We ran MACE-MPA-0+D3(BJ) (machine-learned potential) on disodium telluride (Fm3̄m, #225) (+1.6% uniaxial strain parallel to [111]) and found that its volume per atom is 31 Å^3/atom. Experiment gives unstrained Na2Te (Fm-3m) a volume of 32.60 Å³/atom (diffraction).
We ran PBEsol on WTi2VS8 (Cmm2) and found that its volume per atom is 18 Å^3/atom.
We ran PBEsol on Ni2PAs (Amm2) and found that its volume per atom is 13 Å^3/atom.
When Li₂AuSb (F4̄3m, #216) (+1.6% uniaxial strain parallel to [111]) is calculated with MACE-MPA-0 (machine-learned potential), the volume per atom is 18 Å^3/atom. In experiments on unstrained Li2AuSb (F-43m), the volume is 16.71 Å³/atom (diffraction).
We ran optB88-vdW on AuCu3-type YSn₃ (Pm3̄m, #221) (-2.4% uniaxial strain parallel to [111]) and found that its volume per atom is 27 Å^3/atom.
We ran r2SCAN on Al₄AsSb₃ (R3m, #160) (+3% (0001) biaxial strain) and found that its volume per atom is 29 Å^3/atom.
We ran AM05 on B2 MgAu (Pm-3m) (at 5 GPa) and found that its volume per atom is 17 Å^3/atom. In experiments on MgAu (Pm-3m) at ambient pressure, the volume is 17.31 Å³/atom (diffraction).
When Ge₂SbGaTe₅ (P3m1, #156) (-3% (0001) biaxial strain) is calculated with LDA, the volume per atom is 26 Å^3/atom.